{"formula": "B2 CoGa", "sg": "Pm-3m", "case": "(110) surface, 8.1 Å film", "xc": "MS2", "work function φ [eV]": 4.9}
{"formula": "NiAs-type titanium(II) sulfide", "case": "(101̄0) surface, 8.5 Å film", "xc": "GGA-PBE", "work function φ [eV]": 3.9}
{"formula": "HfNb₂VO₈", "sg": "#47", "xc": "PBE+U", "remark": "doubtful: it includes the strain energy of another functional's geometry", "alloy formation enthalpy from the Pmmm parent compounds HfV₃O₈ and HfNb₃O₈ [meV per atom]": -125.7}
{"formula": "MnRuP₂", "sg": "#11", "xc": "GGA-PBEsol", "separation of the closest pair of atoms [Å]": 2.245}
{"formula": "HfVSe₂Te₂", "sg": "#6", "case": "2D sheet, 2 layers", "xc": "PBE+D3(BJ)", "energy of cleavage [J/m²]": 0.6}
{"formula": "TiRu₂", "sg": "#141", "xc": "GGA-PBE", "remark": "doubtful: it includes the strain energy of another functional's geometry", "formation energy from the elements [eV/atom]": -0.2}
{"formula": "Ni₃In₂S₂ shandite", "case": "neutral N interstitial, 28-atom cell, from the pure elements", "xc": "r²SCAN", "energy of formation [eV]": 2.8}
{"formula": "In2GaAlN4", "sg": "Cm", "xc": "PET-OMAD-S (machine-learned potential)", "cell volume per atom [Å3/atom]": 13}
{"formula": "VNbCN", "sg": "#160", "case": "Cl-for-C substitution, 1 in 7", "xc": "AM05", "density of states within about 0.4 eV of the Fermi energy [states/eV per atom]": 0.576}
{"formula": "nickel", "sg": "#225", "case": "(001) surface, 3.5 Å film", "xc": "GGA-PBEsol", "density of states within about 0.2 eV of the Fermi energy [states/eV per atom]": 1.683, "DOS spin polarization near EF [%]": -76.76, "largest on-site spin moment [μ_B]": 0.698}
{"formula": "ordered PtSe₁.₅Te₀.₅", "sg": "#156", "case": "2D sheet, 2 layers", "xc": "PBE+D3(BJ)", "density of states within about 0.2 eV of the Fermi energy [states/eV per atom]": 0.270}
{"formula": "WTe2", "sg": "Pmn21", "case": "I substituting for Te (site 3 of 4), 1 in 16", "xc": "r²SCAN+rVV10", "density of states within about 0.4 eV of the Fermi energy [states/eV per atom]": 0.271}
{"formula": "Bi₃SbS₆", "sg": "#8", "xc": "r²SCAN+D3(BJ)", "electron effective mass m* [m₀]": 0.28}
{"formula": "SrNiO2", "sg": "Cmcm", "case": "(001) surface, 7.4 Å film", "xc": "HSE", "remark": "doubtful: this k-mesh is coarse for a metal", "ionization potential [eV]": 4.5}
{"formula": "tantalum(V) oxide", "sg": "#65", "case": "(010) surface, 19.4 Å film", "xc": "PBE0@PBE", "calculated smallest direct gap [eV]": 4.497, "experiment": "bulk Ta2O5 (Amm2): band gap 4.0 eV (powder, diffuse reflectance)"}
{"formula": "distrontium nitride", "sg": "#166", "case": "(112̄0) surface, 3.8 Å film", "xc": "LDA", "remark": "doubtful: the average over energy may be far from the value at the Fermi level itself, and can even change the other way", "density of states within about 0.2 eV of the Fermi energy [states/eV per atom]": 0.389}
{"formula": "ordered Ta₀.₂Nb₀.₈Ru", "sg": "#12", "case": "(100) surface, 19.9 Å film", "xc": "r²SCAN", "work function φ [eV]": 4.0}
{"formula": "YNiC₂", "sg": "#38", "case": "(010) surface, 9.0 Å film", "xc": "r²SCAN", "density of states within about 0.2 eV of the Fermi energy [states/eV per atom]": 0.402}
{"formula": "WSeTe", "sg": "#164", "case": "2D sheet, 2 layers", "xc": "LDA", "remark": "doubtful", "hole effective mass mh* harmonically averaged over directions [m₀]": 1.318}
{"formula": "h-TiAl₂", "xc": "LDA", "density of states within about 0.2 eV of the Fermi energy [states/eV per atom]": 0.440}
{"formula": "Hf₂Zr₄CN₅", "sg": "#156", "case": "neutral missing Zr atom (site 4 of 4), 36-atom cell, from the pure elements", "xc": "GGA-PBEsol", "remark": "doubtful", "energy of formation [eV]": 3.7}
{"formula": "Zn3In2S6", "sg": "P3m1", "case": "neutral In vacancy (6-fold site), 33-atom cell", "xc": "r²SCAN+D3(BJ)", "average nearest-neighbor outward relaxation at the defect site [Å]": -0.056, "maximum atomic displacement in the host lattice [Å]": 0.163}
{"formula": "InBNSb", "sg": "#160", "case": "O-for-N substitution, 1 in 7", "xc": "r²SCAN", "energy of substitution [eV]": -1.6}
{"formula": "ZrWAl₆", "sg": "#12", "case": "Sn-for-Al substitution (next to 8 Al, 2 W and 2 Zr), under +1% of biaxial strain in the (001) plane ({101} on the underlying tetragonal axes), 2.78% Sn", "xc": "r²SCAN", "density of states within about 0.4 eV of the Fermi energy [states/eV per atom]": 0.276}